With HSE06@PBE, we obtain for Na3SbO3 (I-43m) (at 9 GPa) a calculated energy band gap of 4.1 eV.
With SevenNet-l3i5 (machine-learned potential), we obtain for SbBN2 (P3m1) (remark: without LO-TO splitting) a highest Γ-point phonon frequency of 1033 cm-1.
Calculations on trigonal SrCd2As2 (P-3m1, #164) (+3% uniaxial deformation along [1-100]) with optB88-vdW yield a volume per atom of 27 Å3/atom.
Calculations on rhombohedral Ti2NbTa2C5 (R3m, #160) (P = 4.5 GPa) with r²SCAN yield a volume per atom of 11 Å3/atom.
With r²SCAN, we obtain for rhombohedral SnPbSi6 (R3m, #160) a volume per atom of 24 Å3/atom.
Calculations on tetragonal Cd2ZnTe3 (I-4m2, #119) (P = 3 GPa) with SevenNet-0+D3(BJ) (machine-learned potential) yield a volume per atom of 30 Å3/atom.
Calculations on tetragonal Ba2FeNbO6 (P4/mmm, #123) ((001) plane strained biaxially by -3%) with PBE yield a strain along the (001) plane normal of 3.733 %.
With revPBE, we obtain for cubic PbZrO3 a volume per atom of 15 Å3/atom. Measurements on PbZrO3 (Pbam) find a volume of 14.25 Å³/atom (300 K, diffraction).
Calculations on monoclinic ordered PbSe0.875Te0.125 (C2/m, #12) ((100) plane strained biaxially by -2%) with r²SCAN yield a volume per atom of 30 Å3/atom.
Calculations on ZrTiS2Se2 (P-3m1) with vdW-DF (remark: doubtful) yield a N(E) within ~0.2 eV of EF of 0.146 states/eV per atom.
With PBE, we obtain for tetragonal Ca2ZrHfO6 (P4/mmm, #123) a Voigt–Reuss–Hill shear modulus of 88.53 GPa, a Young's modulus (Voigt–Reuss–Hill average) of 224.6 GPa, a single-crystal elastic constant C11 of 273.3 GPa, a single-crystal elastic constant C12 of 139.9 GPa and a single-crystal elastic constant C13 of 71.52 GPa.
Calculations on tetragonal ErCoMnSi2 (I-4m2, #119) with PBEsol (remark: not the ground state) yield a calculated energy band gap of 0.0 eV.